{"formula": "AgGa₂Br₈", "sg": "C2/m, #12", "xc": "r2SCAN+rVV10", "V/N [Å^3/atom]": 32.2}
{"formula": "ZnVF5", "sg": "P21/c", "xc": "r2SCAN+U", "V/N [Å^3/atom]": 12.2}
{"formula": "Co₄NiRh", "sg": "P-1, #2", "xc": "DFT-r2SCAN", "V/N [Å^3/atom]": 11.4}
{"formula": "Y₂Cu₄Ge₃Si", "sg": "P-4m2, #115", "xc": "DFT-r2SCAN", "V/N [Å^3/atom]": 16.5}
{"formula": "TlMn₄O₈", "sg": "C2/m, #12", "xc": "r2SCAN+U", "V/N [Å^3/atom]": 15.2}
{"formula": "K4Br3Cl", "sg": "Pm-3m", "xc": "r2SCAN+rVV10", "V/N [Å^3/atom]": 33.9}
{"formula": "HfZr4Co5", "sg": "P4/mmm", "xc": "DFT-r2SCAN", "V/N [Å^3/atom]": 16.4}
{"formula": "Li₂Mo₃S₄", "sg": "P1, #1", "xc": "DFT-r2SCAN", "V/N [Å^3/atom]": 16.5}
{"formula": "Li₂TaSbO₆", "sg": "R3, #146", "xc": "DFT-r2SCAN", "V/N [Å^3/atom]": 10.4}
{"formula": "Ti6MoAl5", "sg": "Cmmm", "xc": "DFT-r2SCAN", "V/N [Å^3/atom]": 15.9}
{"formula": "Ca2MnIr3", "sg": "R-3m", "xc": "DFT-r2SCAN", "V/N [Å^3/atom]": 17.8}
{"formula": "TlAg₂PdF₈", "sg": "Cmmm, #65", "xc": "DFT-r2SCAN", "V/N [Å^3/atom]": 15.6}
{"formula": "Ni(NO3)3", "sg": "Ima2", "xc": "r2SCAN+U", "V/N [Å^3/atom]": 15.8}
{"formula": "C₁₄H₆S₄", "sg": "C2/c, #15", "xc": "r2SCAN+rVV10", "V/N [Å^3/atom]": 12.1, "experimental value": "volume = 12.58 Å³/atom (298 K, diffraction)"}
{"formula": "Sc₃HfCu₂", "sg": "P4/mmm, #123", "xc": "DFT-r2SCAN", "V/N [Å^3/atom]": 19.0}
{"formula": "Nb₅B₂Sb", "sg": "I4/mcm, #140", "xc": "DFT-r2SCAN", "V/N [Å^3/atom]": 15.3}